Computed values

According to r2SCAN, BaPd2Zn in #59 has a plasma frequency of 4.00 eV, a rms Fermi velocity of 6.46 ×10⁵ m/s, a resistivity times mean free path of 21.1 ×10⁻¹⁶ Ω m², a lowest plasma frequency of 2.14 eV, a highest plasma frequency of 5.15 eV and a resistivity times mean free path along best axis of 14.0 ×10⁻¹⁶ Ω m².
At the r2SCAN level, LaScO2Te in #63 shows a gap slope with pressure of 24.9 meV/GPa, a calculated gap slope with log volume of -1.86 eV, a calculated least direct gap slope with log volume of -1.60 eV and a hydrostatic bulk modulus of 74.5 GPa.
At the GW (G0W0 from HSE06) level, CaZn2Sb2 in #164 shows a calculated band gap of 0.68 eV. As measured, CaZn2Sb2 (P-3m1) has a band gap of 0.26 eV (polycrystal, thermal gap from the Seebeck maximum).
At the GW (G0W0 from HSE06) level, In2Se3 (indium sesquiselenide) in #164 shows a calculated band gap of 0.93 eV. Measurements on In2Se3 (phase not stated) find a band gap of 1.3 eV (indirect, bulk).
At the r²SCAN+rVV10 level, Li2SrHfCl8 in P-1 shows a mean Bader charge (Li) of 0.90 e, a mean Bader charge (Sr) of 1.65 e, a mean Bader charge (Hf) of 2.51 e and a mean Bader charge (Cl) of -0.75 e.
According to r2SCAN, CaScSi2 in #38 has a plasma frequency of 3.19 eV, a rms Fermi velocity of 3.77 ×10⁵ m/s, a resistivity times mean free path of 19.5 ×10⁻¹⁶ Ω m², a lowest plasma frequency of 1.45 eV, a highest plasma frequency of 4.68 eV and a resistivity times mean free path along best axis of 9.33 ×10⁻¹⁶ Ω m².
According to r2SCAN, Sc2Rh5Sb in Pbam has a mean interband ε2 from 800 to 2500 nm of 32.
According to r²SCAN+rVV10, GeTe2 (germanium ditelluride) in #72 has an electrons per atom (filled shells, Ge 4s) of 1.4, a band centre from the Fermi level (filled shells, Ge 4s) of -9.08 eV, an electrons per atom (filled shells, Ge 4p) of 2.4, an electrons per atom (filled shells, Te 5s) of 1.8, a band centre from the Fermi level (filled shells, Te 5s) of -10.57 eV and an electrons per atom (filled shells, Te 5p) of 4.2.
At the r2SCAN level, ZrNi3Zn9 in #12 shows an interband ε2 (3 eV) of 13 and an interband ε2 (5 eV) of 8.4.
According to r2SCAN, La3RhAl3Si2 in #189 has a unscreened plasma energy of free electrons of 2.56 eV, a least unscreened plasma energy over polarisations of 2.31 eV, a lowest plasmon of 13.93 eV, a sunlight absorbed by an opaque piece of 48 %, a daylight through a 10 nm film of 18 % and a width of hyperbolic range of 0.00 eV.
At the r2SCAN level, VGa in P4/mmm shows a plasma frequency of 4.46 eV, a rms Fermi velocity of 4.65 ×10⁵ m/s, a resistivity times mean free path of 12.4 ×10⁻¹⁶ Ω m², a lowest plasma frequency of 4.12 eV, a highest plasma frequency of 5.08 eV and a resistivity times mean free path along best axis of 9.67 ×10⁻¹⁶ Ω m².
According to r2SCAN, Hf3PdAl3 in #63 has an energy of formation of -0.53 eV/atom.